DFT results

Ca2ZnNiRu (Cm); PBEsol+SOC; calculated band gap 0.0 eV
Sr4As2HBr (R-3m); HSEsol; calculated band gap 2.1 eV
SrHN (Cmcm); CAM-B3LYP; calculated band gap 5.4 eV
tetragonal Ba2In2O5 (P4/mmm, #123); DFT-PBEsol; calculated band gap 0.2 eV [measured: Ba2In2O5 (Ima2): optical gap 2.94 eV (at an unstated temperature, by diffuse reflectance spectroscopy, on a polycrystal)]
monoclinic GeHfN4Sn2 (Cm, #8), ε = +3% along [010], all other strain components zero; RS-DDH; calculated band gap 2.0 eV
trigonal Al2BaO6Zr (P-3m1, #164); DFT (LDA); calculated band gap 2.1 eV
trigonal GaInN4Sc2 (P3m1, #156), uniaxial [0001] strain of +1.6%; evGW0@r2SCAN; calculated band gap 2.5 eV
RbCd4P2As (P4/mmm); sX-LDA; calculated band gap 0.6 eV
tetragonal HfIr2Si2 (I4/mmm, #139), with the lattice vectors of HfNi2Si2; hybrid DFT (HSE06); calculated band gap 0.0 eV
GeCd2Zn3O6 (R3); HISS; calculated band gap 3.0 eV
Ga5As4Sb (Imm2), on the lattice of Al5As4Sb; DFT-PBEsol; calculated band gap 0.0 eV
monoclinic Al2InN4Sc (P2/m, #10); hybrid DFT (HSE06); calculated band gap 3.1 eV